Calculated properties

[r2SCAN+rVV10] LiInP2Se6 [P-31c]: calculated energy gap = 1.5 eV
[HSE06] BaMgTe2 [R-3m, No. 166]: calculated energy gap = 2.1 eV
[r2SCAN] TlCrGeSeS3 [P-1, No. 2]: calculated energy gap = 1.2 eV
[HSE06] Mg2ZnBeTe4 [I-42m]: calculated energy gap = 2.8 eV
[r2SCAN] platinum ditelluride [Pnnm, No. 58]: calculated energy gap = 0.0 eV; vs lab value: PtTe2 (1T monolayer, P-3m1): band gap 0.51 eV (monolayer, film, scanning tunneling spectroscopy)
[HSE06] Na4Mg2Sn6B9N9Se16 [P-6m2, No. 187]: calculated energy gap = 1.2 eV
[HSE06] BiFeCl4 [Pban]: calculated energy gap = 3.0 eV
[evGW0] Mg19GeSe6S14 [I4/m, No. 87]: calculated energy gap = 3.5 eV
[HSE06] ZnAl2Te4 [I-4]: calculated energy gap = 2.4 eV
[HSEsol] Tl2TiO3 [P-1, No. 2]: calculated energy gap = 2.2 eV
[r2SCAN+rVV10] C4H2BN [R3m, No. 160]: calculated energy gap = 3.1 eV
[r2SCAN] rutile platinum dioxide: calculated energy gap = 0.0 eV; vs lab value: PtO2 (P-3m1): band gap 1.3 eV (film, optical)
[HSEsol] cubic pyrochlore calcium pyrotantalate: calculated energy gap = 3.9 eV
[HSE06] tetraarsenic triselenide [Pnma, No. 62]: calculated energy gap = 2.0 eV
[HSE06] NaAsS2 [R-3, No. 148]: calculated energy gap = 3.3 eV; vs lab value: NaAsS2 (P21/c): band gap 2.23 eV
[r2SCAN+rVV10] CsK2In2AlSe6 [C2, No. 5]: calculated energy gap = 2.2 eV
[HSE06] Si2O3 [R-3]: calculated energy gap = 5.7 eV
[HSE06] ordered Sr0.5Ca0.5O [R-3m, No. 166]: calculated energy gap = 4.9 eV
[HSE06] Pm30MgN30S [R-3] (remark: 4f levels left out): calculated energy gap = 0.8 eV
[r2SCANh] BiSc(BO3)2 [R-3, No. 148]: calculated energy gap = 5.0 eV
[HSE06] ZrGe8Si3Se24 [P1, No. 1]: calculated energy gap = 2.3 eV
[r2SCANh] Ba31CaTi7SiN32 [P1, No. 1]: calculated energy gap = 1.9 eV
[r2SCAN+rVV10] tricopper antimonide [P63/mmc, No. 194]: calculated energy gap = 0.0 eV
[HSE06] antifluorite rubidium oxide [Fm-3m, No. 225]: calculated energy gap = 2.8 eV
[HSE06] AgNb2Se4 [Cmce]: calculated energy gap = 0.4 eV
[DD-r2SCANH with spin-orbit coupling] NaBeAs [P4/nmm, No. 129]: calculated energy gap = 2.3 eV
[r2SCAN] CuTaO3 [P-1, No. 2]: calculated energy gap = 1.7 eV; vs lab value: CuTaO3 (R-3c): band gap 2.23 eV (powder, diffuse reflectance)
[HSE06] KRhGa2 [P4/nmm]: calculated energy gap = 0.0 eV
[HSE06] Ba5Ru4O15 [R-3m, No. 166]: calculated energy gap = 1.9 eV
[HSE06] Cs2ZnTe2 [Ibam, No. 72]: calculated energy gap = 2.9 eV
[HSE06] dicalcium silicate [R-3, No. 148]: calculated energy gap = 5.6 eV
[HSE06] RbY3(CN2)5 [P21/m, No. 11]: calculated energy gap = 3.6 eV